DFT results

Task: estimate the GFN1-xTB (tight binding) result for RuCo3Si8 (space group R-3m) (at 7.5 GPa).
Answer: V/N 13.8 Å3/atom

Task: estimate the DFT (LDA) result for Mo4Se5Te3 (space group Pm) (-1.5% biaxial strain in the (001) plane).
Answer: E_strain 6.147 meV atom⁻¹ and direction-averaged in-plane stress σ_ip (positive for tension) -3.142 GPa

Task: estimate the DFT-PBEsol result for Na2IrO3 (space group C2/m) (-1.2% uniaxial strain along [010]).
Answer: N(E) within ~0.4 eV of E_F 0.479 states/eV per atom, spin polarisation near the Fermi level -38.78 %, maximum atom-resolved spin moment 0.440 μB, E_strain 0.673 meV atom⁻¹ and uniaxial stress (tension positive) -1.574 GPa
Experimentally, unstrained Na2IrO3 (C2/m) has an ordered moment of 0.22 μB (single crystal, for Ir, single-crystal neutron diffraction).

Task: estimate the DFT-r2SCAN result for MnPdAgIn (space group F-43m).
Answer: net magnetization 1.11 μB per atom

Q: What does DFT-PBEsol give for trigonal YOF (+2.4% biaxial strain in the (0001) plane)?
A: The m_h* (harmonic average over directions) is 2.430 m_0 and the direction-averaged in-plane stress σ_ip (positive for tension) is 5.529 GPa.

Task: estimate the DFT-PBE result for Co3PtNi4Si4 (space group Pm).
Answer: minimum distance from Ni to its nearest neighbors 2.339 angstrom and distance from Ni to its farthest first-shell neighbor 2.772 angstrom

Task: estimate the DFT-PBEsol result for Zr4WSi5 (space group R-3m).
Answer: V/N 18.3 Å3/atom

Q: What does rev-vdW-DF2 give for SnCdO2 (space group Imma)?
A: The crystallographic density D_x is 6.286 g/cc, the average nearest-neighbor distance ⟨d_NN⟩ is 2.216 angstrom, the cell parameter a is 5.555 angstrom, the unit-cell edge length b is 5.843 angstrom, the unit-cell edge length c is 8.567 angstrom and the average distance from the Cd site to its 4 nearest neighbors is 2.259 angstrom.

Q: What does DFT-PBEsol give for Al4AsSb3 (space group I-42m) (+1.2% biaxial strain in the (001) plane)?
A: The m_e* is 0.17 m_0.

Q: What does DFT-PBEsol give for Mn2PtCdSb2 (space group Pm)?
A: The enthalpy of formation is 0.12 eV/atom.

Q: What does DFT-PBEsol give for HgPbS2 (space group P4/mmm)?
A: The K_0 is 66 GPa.

Q: What does r2SCAN+SOC give for Lu3Sc5Te (space group P-62m)?
A: The calculated band gap E_g is 0.00 eV.

Task: estimate the DFT-PBE result for SrCaRu2O6 (space group I-42m) (remark: doubtful: it includes the strain energy of another functional's geometry).
Answer: enthalpy of formation -1.73 eV/atom

Q: What does HSEsol give for a 2D sheet of GeSe (+2.25% biaxial strain in its plane)?
A: The conduction band minimum below the vacuum level is 4.33 eV.

Q: What does GW (G0W0 from PBE) give for Ge2HfZrO6 (space group P4/mmm) (at 10 GPa)?
A: The calculated band gap E_g is 1.96 eV.

Task: estimate the LAK result for La3YO6 (space group P3m1) (remark: doubtful: it includes the strain energy of another functional's geometry).
Answer: enthalpy of formation -3.77 eV/atom

Q: What does CHGNet 0.3.0 (machine-learned potential) give for Pt2Ga3 (space group P-3m1)?
A: The V/N is 17.2 Å3/atom.
Experiment gives it a volume of 15.95 Å³/atom (diffraction).

Q: What does DFT-PBE give for Sr2SnTiO6 (space group Fm-3m)?
A: The V/N is 13.2 Å3/atom.

Q: What does rev-vdW-DF2 give for PdRuCo8 (space group P2/m) (-3% biaxial strain in the (010) plane)?
A: The net magnetization is 1.19 μB per atom.

Q: What does DFT-PBEsol give for GeSiO4 (space group Cmmm) (+3% biaxial strain in the (001) plane, other dimensions held)?
A: The calculated band gap E_g is 2.43 eV.

Task: estimate the PET-MAD-S 1.6+D3(BJ) (machine-learned potential) result for HfSSe (space group P3m1).
Answer: G_H 24.17 GPa, Hill-averaged Young's modulus 59.71 GPa, elastic modulus C11 129.6 GPa, elastic modulus C12 26.53 GPa, elastic modulus C13 9.54 GPa and elastic modulus C33 41.93 GPa

Q: What does rigid-ion Morse (force field) give for rhombohedral BaTiO3 (+2% uniaxial strain along [0001], other dimensions held) (remark: doubtful)?
A: The E_strain is 5.206 meV atom⁻¹ and the uniaxial stress (tension positive) is 6.397 GPa.

Task: estimate the DFT-r2SCAN result for Ta2Cu (space group P4/mmm) (remark: doubtful: it includes the strain energy of another functional's geometry).
Answer: enthalpy of formation 0.69 eV/atom

Task: estimate the PBEsol+SOC result for LaTe (space group Fm-3m) (on the lattice of YTe).
Answer: N(E) within ~0.2 eV of E_F 0.594 states/eV per atom and average band velocity magnitude at E_F 7.207 10⁵ m/s